Simulation summary

* B2 MgSc, uniaxial strain ε = +0.8% along [110]: DFT (PBEsol) volume 22.6 Å³/atom
* Al2 Ba3 Sn2 (space group Immm, #71): DFT (PBEsol) density of states within about 0.2 eV of the Fermi level 0.390 states/eV per atom
* Pt4S3Se4Te (space group Pm): rev-vdW-DF2 density 8.502 g/cm³, mean distance to the nearest neighbour 2.388 Å, lattice constant a 7.326 Å, lattice constant b 3.681 Å, lattice constant c 9.564 Å, β of the conventional cell 91.51 °
* CoNi3Ge2Si2 (space group Pm): MS2 density of states within about 0.2 eV of the Fermi level 0.282 states/eV per atom
* Al1 As4 B1 Ga2 (space group Pm, #6), uniaxial strain ε = -0.75% along [100]: revPBE+D3(BJ) electron effective mass 0.20 m_e
* H3 N1 O6 Sr2 (space group P6̄2m, #189): TASK (remark: doubtful: the differences between the cells may be largely numerical noise or rounding) electron effective mass 1.93 m_e
* B8 La1 Th1 W2 (space group Amm2, #38), biaxial ε_∥ = -1.5%, (001) plane: DFT (r2SCAN) lattice constant a 3.691 Å, lattice constant b 7.444 Å, lattice constant c 9.792 Å, density 10.19 g/cm³, mean distance to the nearest neighbour 2.049 Å, shortest distance from B to its first shell of neighbours 1.744 Å
* N3 Nb2 Ta1 (space group R32, #155): rSCAN volume 11.0 Å³/atom
* Au2 Sr1 (space group P6/mmm, #191), biaxial ε_∥ = -1.5%, (0001) plane: PW91 volume 25.8 Å³/atom [expt.: unstrained Au2 Sr1 (Imma): volume = 24.15 Å³/atom (diffraction)]
* Mo3 Re1 S5 Se3 (space group P3m1, #156), uniaxial strain ε = +1.2% along [112̄0]: r2SCAN+D3(BJ) computed band gap 0.00 eV
* SrTiO3 (space group Amm2): HSEsol computed band gap 3.31 eV [expt.: SrTiO3 (perovskite, Pm-3m): band gap = 3.1 eV (indirect)]
* In8Te2Se3S3 (space group P3m1): PET-MAD-S 1.6+D3(BJ) (machine-learned potential) shear modulus (Hill average) 14.94 GPa, Young's modulus (Hill average) 38.17 GPa, elastic constant C11 65.98 GPa, elastic constant C12 22.46 GPa, elastic constant C13 13.19 GPa, elastic constant C33 39.14 GPa
* KAgBr2 (space group P-3m1): PET-MAD-S 1.6 (machine-learned potential) formation energy -1.28 eV/atom
* simple cubic bismuth (space group Pm3̄m, #221): PET-OMAD-S (machine-learned potential) volume 33.3 Å³/atom [expt.: Bi (R-3m): volume = 35.07 Å³/atom (78 K, diffraction)]
* O2 Sb2 W1 Zr1 (space group Cm, #8): DFT (PBE) mean distance from the Sb site to its first shell of neighbours 2.826 Å
* MoSn3S8 (space group R-3m), -1% biaxial strain in the (0001) plane: PET-MAD-S 1.6 (machine-learned potential) energy relative to the unstrained cell 1.243 meV/atom, mean in-plane stress, positive in tension -0.859 GPa
* O8 Si1 Sn2 W1 (space group R3m, #160), under 1 GPa: DFT (PBEsol) electron effective mass 0.68 m_e
* TaTi2PdSi4 (space group Pmmm), at 5 GPa: DFT (PBEsol) volume 14.0 Å³/atom
* PtSeTe (space group P3m1): PBE+D3(BJ) bulk modulus 76 GPa
* Hf1 Si2 Ti2 (space group I4/mmm, #139): PET-OMat-S (machine-learned potential) volume 16.5 Å³/atom
* tantalum pentoxide (space group Cmmm, #65), uniaxial strain ε = +1.5% along [100]: DFT (PBEsol) lattice constant a 3.903 Å, lattice constant b 12.92 Å, lattice constant c 3.863 Å, density 7.536 g/cm³, mean distance to the nearest neighbour 1.941 Å, shortest distance from O to its first shell of neighbours 1.904 Å [expt.: unstrained Ta2O5 (phase not stated): density = 8.2 g/cm³ (given as specific gravity)]
* Ca4 Cd1 Li2 Zn1 (space group R3̄m, #166): DFT (PBEsol) density of states within about 0.2 eV of the Fermi level 0.974 states/eV per atom
* HfTaC2 (space group Cm), -1% biaxial strain in the (001) plane: DFT (PBE) density of states within about 0.4 eV of the Fermi level 0.257 states/eV per atom, energy relative to the unstrained cell 4.935 meV/atom, mean in-plane stress, positive in tension -6.778 GPa
* Hf3 O8 Zr1 (space group P4̄m2, #115), biaxial ε_∥ = -0.5%, (100) plane: DFT (PBE) volume 11.3 Å³/atom